{"formula": "NaInF4", "sg": "R-3m, rhombohedral", "xc": "SevenNet-0 (machine-learned potential)", "cell volume per atom [Å³/atom]": 13.4}
{"formula": "LaScTa2O8", "sg": "C222", "xc": "SevenNet-l3i5 (machine-learned potential)", "cell volume per atom [Å³/atom]": 15.2}
{"formula": "antiperovskite Ca3NBi", "sg": "Pm-3m, cubic", "measured": "volume 23.36 Å³/atom (diffraction)", "xc": "MACE-MPA-0 (machine-learned potential)", "cell volume per atom [Å³/atom]": 23.8}
{"formula": "Al3In2As3Sb2", "sg": "Cm", "xc": "PBEsol+D3(BJ)", "cell volume per atom [Å³/atom]": 27.0}
{"formula": "Cs4Ba5Na3", "sg": "Amm2, orthorhombic", "xc": "DFT-LDA", "cell volume per atom [Å³/atom]": 60.2}
{"formula": "matlockite-type BaFCl", "measured": "volume 23.56 Å³/atom (diffraction)", "xc": "DFT (r2SCAN)", "cell volume per atom [Å³/atom]": 23.4}
{"formula": "Rb5Ca2As3", "sg": "I4/mmm", "xc": "PET-MAD-S 1.6+D3(BJ) (machine-learned potential)", "cell volume per atom [Å³/atom]": 35.3}
{"formula": "MoCr2Si6", "sg": "C222, orthorhombic", "xc": "MACE-MPA-0 (machine-learned potential)", "cell volume per atom [Å³/atom]": 12.6}
{"formula": "YGaSc2Al2N6", "sg": "C2", "xc": "DFT (PBE)", "cell volume per atom [Å³/atom]": 10.9}
{"formula": "BiVC2", "sg": "P3m1", "xc": "PBE+D3(BJ)", "cell volume per atom [Å³/atom]": 15.3}
{"formula": "CuGaSeS", "sg": "P4/mmm, tetragonal", "xc": "SevenNet-0 (machine-learned potential)", "cell volume per atom [Å³/atom]": 17.6}
{"formula": "Te2Se", "sg": "P1, triclinic", "xc": "DFT-LDA", "cell volume per atom [Å³/atom]": 27.8}
{"formula": "Al3B5N8", "sg": "Cm, monoclinic", "xc": "DFT (r2SCAN)", "cell volume per atom [Å³/atom]": 7.5}
{"formula": "Al5GaN6", "sg": "P31m, trigonal", "xc": "DFT (PBEsol)", "cell volume per atom [Å³/atom]": 10.6}
{"formula": "NbP (niobium phosphide)", "sg": "I41md, tetragonal", "xc": "DFT (PBEsol)", "cell volume per atom [Å³/atom]": 15.6}
{"formula": "Hf3ZrS4Se4", "sg": "P3m1, trigonal", "xc": "PBE+D3(BJ)", "cell volume per atom [Å³/atom]": 22.9}